Computed values

MgZnSn$_{2}$O$_{6}$ (R3, #146) (P = 6 GPa) was studied in r2SCAN, where its computed band gap equals 2.8 eV. Within HSE06@PBE, a sheet of WTe2 (remark: doubtful: the step to a band edge, which was taken from another method's bands, may not hold here) is found to have a computed band gap of 1.6 eV. W2Cu (Fm-3m) (on the lattice of W2Ni) was studied in PBE, where its computed band gap equals 0.0 eV. ordered Ga$_{0.5}$Al$_{0.5}$N (P3m1, #156) (uniaxial [0001] strain of +1%) was studied in GW (G0W0@PBE), where its computed band gap equals 4.0 eV. Au$_{4}$In$_{3}$Sn (Pmm2, #25) was studied in WC, where its computed band gap equals 0.0 eV. Sc$_{2}$AlGaSb$_{4}$ (P4/mmm, #123) was studied in PBEsol, where its computed band gap equals 0.0 eV. Within SCAN, Ni$_{3}$Cu$_{2}$Al$_{5}$ (P4/mmm, #123) (uniaxial [110] strain of +1.5%) is found to have a computed band gap of 0.0 eV. WMoSe4 (P-6m2) was studied in HSE06@PBE, where its computed band gap equals 1.3 eV. Experiment gives Mo0.5W0.5Se2 (monolayer, P63/mmc) an optical gap of 1.57 eV (monolayer, 300 K, photoluminescence). Within PBEsol, MgVAsO$_{6}$ (Cm, #8) (P = 1.5 GPa) is found to have a computed band gap of 2.0 eV. Ba2SrHf3O9 (Cmmm) (on the lattice of Ba2SrTi3O9) was studied in r2SCAN, where its computed band gap equals 4.4 eV. Within PBE, SnGeSeS3 (P1) is found to have a computed band gap of 1.8 eV. zinc-blende NiO (F-43m) was studied in rSCAN, where its computed band gap equals 0.0 eV. Measurements on NiO (Fm-3m) find a band gap of 4.2 eV (probably from optical gap).